Computed values

At the HSE level, Y2GeO5 (yttrium oxyorthogermanate) (space group C2/c) shows an a-axis lattice constant of 14.82 angstrom, a lattice parameter b of 6.860 angstrom, a unit-cell edge length c of 10.52 angstrom and a lattice angle β of the conventional cell of 121.8 °. As measured, Y2GeO5 (C2/c) has b = 6.829 Å (300 K, powder XRD, on the paper's own axes).